{"compound": "Mo3Si4Ge2", "space_group": "C2", "method": "r2SCAN meta-GGA", "volume per atom [Å³ per atom]": 13.9}
{"compound": "Sb4Te3", "space_group": "R-3m", "system": "-1.5% isotropic strain within the (0001) plane", "method": "SevenNet-l3i5+D3(BJ) (machine-learned potential)", "volume per atom [Å³ per atom]": 30.7, "measured": "unstrained Sb4Te3 (R-3m): volume = 31.50 Å³/atom (293 K, diffraction)"}